Calculated properties

Crystal & Symmetry & System & Functional & Remark & Calculated energy gap [eV] & expt. \\
\hline
monoclinic La$_{2}$GeSiO$_{7}$ & Cm & at the lattice parameters of In$_{2}$GeSiO$_{7}$ & HSE06 hybrid DFT & - & 6.1 & - \\
monoclinic ordered YSc$_{1.5}$Al$_{0.5}$N$_{3}$ & C2/m & - & DFT-LDA & doubtful: the gap is so narrow that the bands may be crossed or inverted & 0.1 & - \\
Al2Ru & Fm-3m & - & BLYP & - & 0.0 & Al2Ru (Fddd): band gap = 0.3 eV (polycrystal, 95% dense, Arrhenius fit of resistivity above 500 K) \\
tetragonal ordered Ti$_{0.5}$Zr$_{0.5}$O$_{2}$ & P-4m2 & - & DFT (PBEsol) & - & 2.4 & Ti0.5Zr0.5O2 (alloy, Pbcn): band gap = 3.65 eV (diffuse reflectance at room temperature) \\
AlInN2 & R3m & -1% biaxial strain in the (0001) plane & HSE06@PBE & - & 1.9 & Al0.5In0.5N (alloy, wurtzite, P63mc): optical gap = 2.56 eV (film, sputtered on sapphire, degenerate n-type 10^20-10^21 cm-3, Burstein-Moss shifted) \\
hexagonal BN & P-6m2 & - & GW (G₀W₀@PBE) & - & 5.8 & optical gap = 6.04 eV (deep-UV cryogenic micro-photoluminescence of the exciton) \\
trigonal Fe$_{3}$Co$_{2}$Mn & P-3m1 & - & LAK & - & 0.0 & - \\
GeSi9 & R3m & - & HSE06 hybrid DFT & - & 1.1 & - \\
rhombohedral ordered GeSe$_{0.5}$Te$_{0.5}$ & R-3m & under 0.5 GPa pressure & B3LYP & - & 1.1 & - \\
orthorhombic Sn$_{2}$GePb$_{5}$ & Pmm2 & - & DFT (PBE) & - & 0.0 & - \\
NiFePBr & - & sheet, +0.8% uniaxial strain in its plane, at right angles to a shortest lattice vector & optB88-vdW & - & 0.0 & - \\
InBPAs & Pmm2 & - & r2SCAN meta-GGA & - & 0.0 & - \\